When hexagonal lithium peroxide [P63/mmc] ((11-20)-plane biaxial strain: +3%, cell clamped out of plane) is calculated with GLLB-SC, the calculated bandgap energy is 4.3 eV. In experiments on unstrained LiO (P63/mmc), the optical gap is 3.0 eV (powder, 295 K, UV/Vis diffuse reflectance).

We ran DFT-r2SCAN on Li5Cd2 [R-3m] and found that its calculated bandgap energy is 0.0 eV.

We ran PBE0@PBE on BeZnSe2 [R3m] (+1.5% biaxial strain in the (0001) plane, other dimensions held) and found that its calculated bandgap energy is 4.0 eV.

We ran DFT-PBE on CdAs2 [I4122] (-0.8% biaxial strain in the (001) plane) and found that its calculated bandgap energy is 0.2 eV. In the lab, unstrained CdAs2 (tetragonal, I4122) shows a band gap of 1.0 eV.

When Al2BP3 [I-4m2] (ε = +1% along [100], all other strain components zero) is calculated with DFT-HSE06, the calculated bandgap energy is 1.5 eV.

We ran GW (G0W0@PBEsol) on CaMg2Sb2 [P-3m1] and found that its calculated bandgap energy is 1.4 eV.

We ran DFT-PBEsol on RbN2 [I4/mmm] (using the RbO2 cell parameters) and found that its calculated bandgap energy is 0.0 eV.

When PbZnS2 [P-4m2] is calculated with DFT-PBE, the calculated bandgap energy is 0.8 eV.

We ran HSE06@PBE on Ca2ZnN2 [I4/mmm] (+1.6% biaxial strain in the (001) plane) and found that its calculated bandgap energy is 1.9 eV. As measured, unstrained Ca2ZnN2 (crystalline Ca2ZnN2, I4/mmm) has a band gap of 1.6 eV (powder).

When lithium cyanamide [I4/mmm] (+2% axial strain in the [001] direction) is calculated with HSE06@PBE, the calculated bandgap energy is 4.9 eV.

When niobium iron antimonide [F-43m] is calculated with GW (G0W0@PBE), the calculated bandgap energy is 0.5 eV. Measurements on it find a band gap of 0.51 eV (at an unstated temperature, from high-temperature transport measurements).

We ran HSEsol on cesium hexafluoronickelate(IV) [Fm-3m] and found that its calculated bandgap energy is 4.3 eV.

We ran DFT-PBE on rock-salt scandium monosulfide [Fm-3m] (at 2.5 GPa) and found that its calculated bandgap energy is 0.0 eV. In experiments on ScS (Fm-3m) at ambient pressure, the band gap is 0 eV (a metal, no gap).

When MgZn2O3 [P3m1] (+1% axial strain in the [0001] direction) is calculated with PBE+U, the calculated bandgap energy is 2.1 eV. Experimentally, MgZn2O3 (alloy, P63mc) has a band gap of 3.99 eV (film, optical transmission).

We ran DFT-r2SCAN on C15 ZrV2 [Fd-3m] (using the ZrMo2 cell parameters) and found that its calculated bandgap energy is 0.0 eV. Experiment gives unstrained ZrV2 (Fd-3m) a band gap of 0 eV (a metal, no gap).

We ran DFT-PBE on Ba2LaTaO6 [R-3] and found that its calculated bandgap energy is 3.8 eV.

When ordered Sn0.25Si0.75 [P3m1] ((0001)-plane biaxial strain: +2%, cell clamped out of plane) is calculated with DFT-HSE06, the calculated bandgap energy is 0.5 eV.

When ScAl2N3 [P3m1] is calculated with DFT-HSE06, the calculated bandgap energy is 4.2 eV.

We ran DFT-r2SCAN on TaTiNbN3 [I4mm] and found that its calculated bandgap energy is 0.0 eV.

We ran DFT-PBEsol on lithium niobate [P63] and found that its calculated bandgap energy is 3.2 eV. Experimentally, LiNbO3 (phase not stated) has a band gap of 4.19 eV (6 K, indirect, optical absorption).

We ran HSE06@PBE on CaCdC2O6 [R-3] (using the CaMgC2O6 cell parameters) and found that its calculated bandgap energy is 6.1 eV.

When Ga2AlP3 [P3m1] is calculated with DFT-r2SCAN, the calculated bandgap energy is 1.9 eV.

When Nb2CAs [P63/mmc] (using the Nb2CSn cell parameters) is calculated with DFT-PBEsol, the calculated bandgap energy is 0.0 eV. In experiments on unstrained Nb2CAs (P63/mmc), the band gap is 0 eV (a metal, no gap).

When LaNiBN [P4/nmm] is calculated with DFT-r2SCAN, the calculated bandgap energy is 0.0 eV. Measurements on LaNiBN (P4/nmm) find a band gap of 0 eV (a metal, no gap).

We ran PBEsol+D3(BJ) on hcp Zn [P63/mmc] and found that its calculated bandgap energy is 0.0 eV. Measurements on it find a band gap of 0 eV (a metal, no gap).

When ZnTe [F-43m] (+3% uniaxial strain along [111], other dimensions held) is calculated with DFT-PBE, the calculated bandgap energy is 0.9 eV. As measured, unstrained ZnTe (F-43m) has a band gap of 2.3 eV (300 K).

We ran DFT-PBEsol on HfPtSi [F-43m] (biaxially strained by -1.5% in the (111) plane) and found that its calculated bandgap energy is 1.2 eV.

We ran HSE06@PBE on BeZn2S2Se [P3m1] (biaxially strained by +3% in the (0001) plane) and found that its calculated bandgap energy is 3.1 eV.

When tetragonal LaVO4 [I41/amd] is calculated with DFT (LDA), the calculated bandgap energy is 3.0 eV. When LaVO4 (monoclinic monazite, P21/c) is measured, the band gap is 3.5 eV (powder).

We ran PW91 on Ni3In2S2 [R-3m] and found that its calculated bandgap energy is 0.0 eV.

We ran revPBE+D3(BJ) on cadmium telluride (-3% axial strain in the [111] direction) and found that its calculated bandgap energy is 0.8 eV. Measurements on unstrained CdTe (F-43m) find a band gap of 1.44 eV (298 K).

We ran GW (G0W0@PBE) on antifluorite lithium selenide and found that its calculated bandgap energy is 4.4 eV.